Within PBEsol, monoclinic In2O3 (C2/m, monoclinic) (ε_biax = -1.5% in the (001) plane) (remark: doubtful) is found to have an orientationally averaged effective hole mass (harmonic average) of 1.148 m_e.
Within HSE06, monoclinic Nb2CaS6 (C2/m, monoclinic) is found to have an atomic volume of 24.3 Å^3/atom.
When unstrained ZnTe (F-43m) is measured, the hole mass is 0.65 m_e (298 K). Within rMGGAC, wurtzite ZnTe (P63mc, hexagonal) (ε = +2% along [11-20], all other strain components zero) is found to have an orientationally averaged effective hole mass (harmonic average) of 0.380 m_e.
Experimentally, As4S4 (P21/c) has a formation enthalpy of -138.1 kJ/mol, or -0.1789 eV/atom (298.15 K, derived from fluorine bomb calorimetry). AsS (P63/mmc) was studied in HSE06+D3(BJ) (remark: doubtful: it includes the strain energy of another functional's geometry), where its E_form equals 0.32 eV per atom.
Within rev-vdW-DF2, trigonal Pt2TiS2Se4 (P3m1, trigonal) (remark: doubtful: it includes the strain energy of another functional's geometry) is found to have an E_form of -0.70 eV per atom.
trigonal W3NbS7Se (P3m1, trigonal) (ε_biax = +0.75% in the (0001) plane) was studied in r²SCAN+D3(BJ), where its calculated electronic band gap equals 0.00 eV.
WSeS (C2/m) (C2/m order with 55% unlike pairs) was studied in HSE06+D3, where its total energy with respect to the C2/m configuration with 65% unlike-atom pairs equals 1.581 meV per atom.
Within r2SCAN, cubic In2Pu (Fd-3m, cubic) is found to have a magnetic moment of 1.98 Bohr magnetons per atom.
monoclinic Co2Au2TeO6 (C2/m, monoclinic) (using the Ag2Co2TeO6 cell parameters) was studied in HSE06, where its calculated electronic band gap equals 1.26 eV.
monoclinic SnCdPb6Te8 (P2/m, monoclinic) was studied in HSEsol, where its calculated direct band gap equals 0.875 eV.
orthorhombic Ru3Fe (Pmm2, orthorhombic) was studied in revTPSS, where its mean density of states in a window of roughly ±0.2 eV centred on E_F equals 0.943 states/eV per atom and its Fermi-surface average of v_F equals 4.199 10⁵ m/s.
Within r2SCAN, TiCuAg (P6/mmm) is found to have a density ρ of 8.039 g/cm^3, an avg. NN distance r_NN of 2.513 angstrom, a lattice parameter along the a axis of 4.477 angstrom, a c of 10.44 angstrom and a mean distance d_avg of the 11 nearest atoms from the Ag site of 2.796 angstrom.
tetragonal Ag2Pd5Sb (I4/mmm, tetragonal) was studied in PET-OMat-S (machine-learned potential), where its atomic volume equals 16.5 Å^3/atom.
Within r2SCAN, trigonal Zn7CaO8 (P3m1, trigonal) is found to have a lattice parameter along the a axis of 6.620 angstrom, a c of 5.261 angstrom, a density ρ of 5.204 g/cm^3 and an avg. NN distance r_NN of 1.984 angstrom.
Within HSE06, hexagonal Cu2Ru3Ba (P6/mmm, hexagonal) is found to have a mean density of states in a window of roughly ±0.2 eV centred on E_F of 0.660 states/eV per atom.
Within PET-OMAD-S (machine-learned potential), rhombohedral ordered Mg0.8Zn0.2Te (R3m, rhombohedral) (remark: without LO-TO splitting) is found to have a highest optical phonon frequency at Γ of 279 cm-1.
Mn3Fe3PdNi (Cmcm) (at 3 GPa) was studied in r2SCAN, where its magnetic moment equals 2.56 Bohr magnetons per atom.
Within PET-OMAD-S (machine-learned potential), rhombohedral In4KRb3P4H4 (R3m, rhombohedral) is found to have a minimum optical phonon frequency ω_min at the Γ point (imaginary modes negative) of 51.97 cm-1.
Within r²SCAN-L, BaSbTe2F (C2/m) is found to have a calculated direct band gap of 0.603 eV.
Within PBEsol, rhombohedral FeKF6 (R-3, rhombohedral) is found to have a lattice parameter along the a axis of 7.355 angstrom, a c of 7.101 angstrom, a density ρ of 3.129 g/cm^3 and an avg. NN distance r_NN of 1.899 angstrom.
monoclinic TaErO4 (P2/c, monoclinic) was studied in PBEsol, where its mean distance d_avg of the 6 nearest atoms from the Er site equals 2.293 angstrom.
Within RPA@r²SCAN, CN (P-6m2) is found to have an E_form of 3.43 eV per atom.
Within r²SCAN+D3(BJ), Ga4SeS3 (P1) is found to have an atomic volume of 22.3 Å^3/atom.
cubic Ga2In6N (Fm-3m, cubic) was studied in HSE06, where its calculated electronic band gap equals 0.00 eV.
orthorhombic BiPd6Pb (Amm2, orthorhombic) was studied in MACE-MPA-0 (machine-learned potential), where its isotropic aggregate V_S equals 1.784 km s⁻¹ and its Debye temperature from elastic constants equals 229.4 K.
cubic Ni8N (Fm-3m, cubic) (uniaxial strain ε = +0.5% along [001]) was studied in PBEsol, where its calculated electronic band gap equals 0.00 eV.
tetragonal AlCuCo (I4mm, tetragonal) was studied in PBEsol, where its compression modulus equals 174 GPa.
Within HSE06, hexagonal Al3Pd2Hf3 (P-62m, hexagonal) (uniaxial strain ε = -2% along [1-100]) is found to have an atomic volume of 18.2 Å^3/atom.
Within PET-OMat-S (machine-learned potential), Cu2ZnTiS2Se2 (P1) is found to have a minimum optical phonon frequency ω_min at the Γ point (imaginary modes negative) of 62.14 cm-1.
ilmenite-type MgGeO3 (R-3, rhombohedral) was studied in r²SCAN+D3(BJ), where its E − E(P4mm) equals -320.6 meV per atom.
Within PET-MAD-S 1.6 (machine-learned potential), trigonal Mg6Cd2S5Te3 (P3m1, trigonal) is found to have a second-order elastic constant C44 of 14.56 GPa, a VRH Poisson's ratio of 0.339, an isotropic aggregate V_P of 4.492 km s⁻¹, an isotropic aggregate V_S of 2.215 km s⁻¹ and a Debye temperature from elastic constants of 246.8 K.
α-NbO2 (I41/a) (+1% biaxial strain in the (001) plane, other dimensions held) was studied in PBEsol (remark: without LO-TO splitting), where its highest optical phonon frequency at Γ equals 724 cm-1.